Simulation summary

| formula | symmetry | case | functional | remark | result | observed |
|---|---|---|---|---|---|---|
| Ca-Au-Hg compound CaAu₄Hg₂ | I4/mmm | - | PET-OMAD-S (machine-learned potential) | without LO-TO splitting | ω_max(Γ) 179 1/cm | - |
| Mn-Co compound MnCo₇ | Fm3̄m | under an applied pressure of 9 GPa | LDA+SOC | - | density of states N(E) averaged over approximately EF ± 0.2 eV 1.954 states/eV per atom; largest atomic spin magnetic moment 1.381 μ_B; magnitude of the largest atomic orbital magnetic moment 0.059 μ_B | - |
| AlSCl | R3m | - | HSE06+D3 | - | lattice parameter a 3.625 angstrom; c 18.83 angstrom; theoretical density 2.197 g/cc; ⟨dNN⟩ 2.150 angstrom | AlSCl (orthorhombic): density 1.87 g/cm³ |
| IrSb2 | Fm-3m | - | PET-MAD-S 1.6 (machine-learned potential) | - | bulk modulus B 117 GPa | - |
| Cr-Pd-Ag compound CrPd₂Ag | P4/mmm | under an applied pressure of 16 GPa | DFT (r2SCAN) | - | density of states N(E) averaged over approximately EF ± 0.2 eV 0.592 states/eV per atom; mean Fermi speed 4.336 10⁵ m/s; spin polarisation of the electronic states near the Fermi level 61.63 %; largest atomic spin magnetic moment 3.508 μ_B; mL (most magnetic element) 0.012 μ_B | - |
| cubic SrTiO3 | Pm-3m | +4.5% shear strain between [001] and [110] | DFT (r2SCAN) | - | threshold energy for strong absorption (10 per micrometer) 3.039 eV; refractive index at 589 nm 2.551; extinction coefficient k at 589 nm 0.000; refractive index at 193 nm 1.633 | unstrained SrTiO3 (Pm-3m): refractive index 2.402 (at 600 nm, minimum deviation in a prism) |
| Sb₂O₂Te | I4/mmm | - | SCAN+rVV10 | - | volume 18.3 Å³ per atom | - |
| Ir-Pb compound Ir₇Pb | Fm3̄m | - | DFT (r2SCAN) | - | theoretical density 21.21 g/cc; ⟨dNN⟩ 2.780 angstrom; lattice parameter a 7.864 angstrom; average of the 12 shortest interatomic distances from the Pb site 2.780 angstrom | - |
| Ba3SrGe2O6 | P-3m1 | -2% biaxial strain in the (10-10) plane | DFT (PBEsol) | - | hole effective mass (harmonic mean over directions) 1.097 m_e; energy difference ΔE with respect to the unstrained lattice 3.423 meV atom⁻¹; average of the two in-plane principal stresses (tension taken as positive) -1.767 GPa | - |
| tantalum iron phosphide (Ta₆FeP₂) | P6̄2m | sheared by +1.12% between the [11̄00] and [112̄0] axes | DFT (r2SCAN) | - | density of states N(E) averaged over approximately EF ± 0.2 eV 0.657 states/eV per atom; energy difference ΔE with respect to the unstrained lattice 0.634 meV atom⁻¹; shear component of the stress tensor 1.162 GPa | - |
| silver manganese silicide (AgMnSi) | P4/nmm | - | rVV10 | - | volume 15.3 Å³ per atom | - |
| LuAg4 | I4/m | - | WC+SOC | - | density of states N(E) averaged over approximately EF ± 0.2 eV 0.324 states/eV per atom | - |
| Sn₂Sb₂Te₃S₂ | Cm | -3% isotropic strain within the (100) plane | DFT (r2SCAN) | - | average of the two in-plane principal stresses (tension taken as positive) -2.517 GPa | - |
| Ta-W compound Ta₂W₃ | R3̄m | uniaxial strain ∥ [0001]: -4.5%, transverse dimensions constant | MACE-MPA-0 (machine-learned potential) | - | energy difference ΔE with respect to the unstrained lattice 54.76 meV atom⁻¹; uniaxial tensile stress (negative in compression) -24.90 GPa | - |
| ordered W₀.₅Mo₀.₅O₃ | - | 2D form, strained +2% along both in-plane axes | DFT (PBEsol) | doubtful: the cell isn't fully relaxed | E_vac − E_VBM 8.91 eV | - |
| K₂BaSiSe₄ | I4̄2m | - | SG4 | - | calculated direct gap Eg,dir 2.490 eV | - |
| LiCo2IO6 | R3 | +1.5% biaxial strain in the (10-10) plane, other dimensions held | DFT (PBEsol) | doubtful: two programs disagree under PBEsol | energy difference ΔE with respect to the unstrained lattice 3.762 meV atom⁻¹ | - |
| barium titanium lead oxide (BaTiPb₂O₆) | P4mm | - | MACE-MPA-0 (machine-learned potential) | - | volume 15.3 Å³ per atom | - |
| yttrium bismuth selenide (Y₄Bi₂Se₉) | P1̄ | - | MACE-MPA-0+D3(BJ) (machine-learned potential) | - | lowest Γ-point phonon frequency excluding acoustic modes (imaginary reported as negative) 46.22 1/cm | - |
| Y3PS2 | C2/m | Immm order | DFT (LDA) | - | density of states N(E) averaged over approximately EF ± 0.4 eV 0.377 states/eV per atom | - |
| Pt-Au-Sn compound Pt₃AuSn₈ | R3̄ | under an applied pressure of 3 GPa | DFT (r2SCAN) | - | volume change -2.978 % | - |
| Ti4NbCo5 | P4/mmm | at 4 GPa | DFT (r2SCAN) | doubtful | density of states N(E) averaged over approximately EF ± 0.2 eV 0.724 states/eV per atom; largest atomic spin magnetic moment 1.230 μ_B | - |
| ordered RbK₀.₅Na₀.₅CuAs | Pm | - | hybrid DFT (HSE06) | - | calculated direct gap Eg,dir 1.736 eV | - |
| strontium lanthanum vanadium oxide (SrLaVO₄) | Cmmm | - | DFT (r2SCAN) | - | density of states N(E) averaged over approximately EF ± 0.4 eV 0.190 states/eV per atom; spin polarisation of the electronic states near the Fermi level 98.48 %; largest atomic spin magnetic moment 1.541 μ_B; ΔE relative to the I4mm configuration 3.792 meV atom⁻¹ | - |